{"compound": "WCoB", "space_group": "Pnma", "method": "DFT-PBE", "largest atomic spin magnetic moment [Bohr magnetons]": 0.000}
{"compound": "CsFeGeO4", "space_group": "P63", "method": "PBE+U", "largest atomic spin magnetic moment [Bohr magnetons]": 4.230}
{"compound": "CoZnO2", "space_group": "P3m1", "system": "spins alternating (0001) planes", "method": "DFT-PBE", "largest atomic spin magnetic moment [Bohr magnetons]": 2.424}
{"compound": "Ba2RuSnO6", "space_group": "P4/mmm", "method": "HSEsol", "remark": "doubtful", "largest atomic spin magnetic moment [Bohr magnetons]": 1.120}
{"compound": "MnBi2Te4", "space_group": "R-3m", "system": "-4.5% uniaxial strain along [11-20], other dimensions held", "method": "PBE+D3(BJ)", "largest atomic spin magnetic moment [Bohr magnetons]": 4.116, "ΔE vs. the undeformed cell [meV atom⁻¹]": 16.17, "uniaxial stress (+ tensile, − compressive) [GPa]": -3.892, "lab value": "unstrained MnBi2Te4 (R-3m): ordered moment = 4.04 μB (for Mn, 10 K, neutron powder diffraction)"}
{"compound": "LiNiSbO4", "space_group": "Imma", "method": "DFT-r2SCAN", "largest atomic spin magnetic moment [Bohr magnetons]": 1.660}
{"compound": "NaCo4BiO7", "space_group": "Cmc2_1", "method": "PBE+U", "largest atomic spin magnetic moment [Bohr magnetons]": 2.650}
{"compound": "CdMnTe2", "space_group": "I-42d", "method": "DFT-r2SCAN", "remark": "not the ground state", "largest atomic spin magnetic moment [Bohr magnetons]": 4.321}
{"compound": "Mn3SnN", "space_group": "P-4m2", "method": "DFT-HSE06", "largest atomic spin magnetic moment [Bohr magnetons]": 3.727, "lab value": "Mn3SnN (T1 tetragonal (c/a > 1)): ordered moment = 3.5 μB (for Mn, Mn(III) site, approximate, preliminary data, neutron diffraction)"}
{"compound": "Ni3Fe2GeO8", "space_group": "P6_3mc", "method": "PBE+U", "largest atomic spin magnetic moment [Bohr magnetons]": 4.200}
{"compound": "MnNi2Cu", "space_group": "Cmmm", "system": "[100] axis strained uniaxially by -0.5%", "method": "DFT (LDA)", "largest atomic spin magnetic moment [Bohr magnetons]": 2.592, "ΔE vs. the undeformed cell [meV atom⁻¹]": 0.184, "uniaxial stress (+ tensile, − compressive) [GPa]": -1.198}
{"compound": "Mn2HfTiO6", "space_group": "R3", "method": "mBJ", "largest atomic spin magnetic moment [Bohr magnetons]": 4.589}